{"compound": "Ca2SnS4", "space_group": "Pbam, No. 55", "method": "HSE06", "calculated electronic band gap [eV]": 1.77, "measured": "Ca2SnS4 (orthorhombic): band gap 2.32 eV"}
{"compound": "GdCuMnGe2", "space_group": "I-4m2", "system": "-2.4% biaxial strain in the (100) plane", "method": "PBEsol", "lowest ω_opt(Γ) (< 0 if imaginary) [cm⁻¹]": 104.0}
{"compound": "TaPdGe", "space_group": "P-6m2, No. 187", "method": "SCAN+rVV10", "mean atomic volume [A^3/atom]": 15.3}
{"compound": "In2AlPSb2", "space_group": "Cm, No. 8", "system": "pressurized to 1 GPa", "method": "LDA", "mean atomic volume [A^3/atom]": 28.2}
{"compound": "V3Fe5", "space_group": "R32, No. 155", "system": "at the lattice parameters of Mn3Fe5", "method": "r2SCAN", "remark": "doubtful: two programs disagree under PBEsol", "net magnetic moment μ [Bohr magnetons per atom]": 0.80}
{"compound": "BaCaPBr", "space_group": "R3m, No. 160", "method": "PBEsol", "calculated electronic band gap [eV]": 1.27}
{"compound": "ZrGeO4", "space_group": "Cmmm, No. 65", "system": "-3% equibiaxial strain in (001)", "method": "WC", "strain-induced change in total energy [meV per atom]": 25.60, "average in-plane stress (tensile positive) [GPa]": -12.46}
{"compound": "Ti3CuZn2", "space_group": "P4/mmm, No. 123", "method": "r2SCAN", "remark": "doubtful", "net magnetic moment μ [Bohr magnetons per atom]": 0.46}
{"compound": "BaAcGaO4", "space_group": "I4mm, No. 107", "method": "r2SCAN", "electron effective mass m* [mₑ]": 0.53}
{"compound": "AlSb", "space_group": "F-43m", "method": "r2SCAN", "mean κ_lat (T = 300 K) [W/m·K]": 60.97, "direction-averaged lattice contribution to the thermal conductivity at 300 K with every element isotopically pure [W/m·K]": 64.31, "measured": "thermal conductivity 0.56 W/(cm K) (zincblende, 300 K)"}
{"compound": "La4S2TeSeH4", "space_group": "C2/m, No. 12", "method": "r2SCAN", "smallest first-neighbour distance of sulfur [Å]": 3.002, "longest S–neighbour distance in the first coordination sphere [Å]": 3.072}
{"compound": "GaAlSb2", "space_group": "R3m, No. 160", "system": "pressurized to 2 GPa", "method": "PET-OMAD-S (machine-learned potential)", "mean atomic volume [A^3/atom]": 27.8}
{"compound": "In4GaAs5", "space_group": "Imm2, No. 44", "method": "r2SCAN", "remark": "without LO-TO splitting", "ω_max(Γ) [cm⁻¹]": 245, "measured": "In0.8Ga0.2As (alloy, F-43m): highest zone-centre phonon 250 cm⁻¹ (far-infrared reflectivity)"}
{"compound": "CsPbBiBr6", "space_group": "P312, No. 149", "method": "HSE06", "calculated electronic band gap [eV]": 3.90}
{"compound": "Ba2Ag", "space_group": "R-3m, No. 166", "method": "PBEsol", "elastic tensor component C13 [GPa]": 8.47, "elastic tensor component C33 [GPa]": 11.47, "elastic tensor component C44 [GPa]": 6.15, "Drude plasma energy ħω_p averaged over directions [eV]": 2.960, "ωp (basal plane) [eV]": 2.912, "c-axis unscreened plasma energy [eV]": 3.054}
{"compound": "MgAg2SnS4", "space_group": "P-42m, No. 111", "system": "(001) in-plane biaxial strain of -3%, no out-of-plane cell relaxation", "method": "r2SCAN+D3(BJ)-ATM", "strain-induced change in total energy [meV per atom]": 17.91, "average in-plane stress (tensile positive) [GPa]": -4.311}